[DFT (r2SCAN)] ordered Mg₀.₅Cd₀.₂₅Zn₀.₂₅O in Pm, #6, neutral magnesium monovacancy (site 1 of 4), 32-atom cell: average displacement of first-nearest-neighbor atoms away from the defect site = 0.228 Å, maximum change in position of a host atom = 0.436 Å
[DFT (PBEsol)] KNaEuNbO5 in P4/nmm, W substituting for Nb, 1 in 4: lattice parameter a = 5.684 Å, unit-cell edge length c = 8.166 Å, mean distance between the dopant and its 5 nearest neighbours = 1.863 Å, relative change in volume per atom = 0.556 %
[DFT (PBEsol)] Mn2GeS4 in Fd-3m, neutral S vacancy, 28-atom cell (remark: doubtful): electronic density of states near the Fermi level (within about 0.4 eV) = 0.644 states/eV per atom, spin polarization P close to the Fermi level = -21.83 %, total magnetic moment per cell = 13.67 μB, largest atomic spin magnetic moment = 3.479 μB
[r2SCAN+D3(BJ)-ATM] InGaF6 in R-3, (11-20) surface, 5.2 Å film: ionisation energy = 10.21 eV
[hybrid DFT (HSE06)] SrYGa4 in I-4m2, (100) surface, 4.2 Å film (remark: doubtful: it includes the strain energy of another functional's geometry): γ_surf = 1.00 J/m^2
[MACE-MPA-0 (machine-learned potential)] SrSc₄Ni₅ in P4/mmm, #123: lowest zone-center optical phonon frequency (negative if imaginary) = 40.69 cm-1
[hybrid DFT (HSE06)] cubic barium silicide, (001) slab, 15.0 Å film (remark: doubtful: the gap is so narrow that the bands may be crossed or inverted): computed direct band gap = 0.361 eV; vs experimental value: BaSi2 (Pnma): smallest direct gap = 1.39 eV (film, 500 nm, 295 K, direct absorption edge from photocurrent spectrum)
[r2SCAN+rVV10] Y₆CoCu₅ in Immm, #71, (001) slab, 7.2 Å film (remark: doubtful): electronic density of states near the Fermi level (within about 0.2 eV) = 0.820 states/eV per atom
[mBEEF] MgPd3Cu2, (10-10) film, about 7 Å thick ({211} on the underlying cubic axes), with Au for the outermost Cu: electronic density of states near the Fermi level (within about 0.2 eV) = 0.307 states/eV per atom
[r2SCAN+SOC] Nb₅Pt in P1̄, #2: volume = 17.5 Å^3/atom
[DFT (r2SCAN)] Si₇C in Pm, #6, magnesium on the silicon site (site 2 of 7), 1 in 28: energy of substitution = 1.23 eV
[hybrid DFT (HSE06)] Cd₃Y₃Au₂Ag in P6̄2m, #189: volume = 22.9 Å^3/atom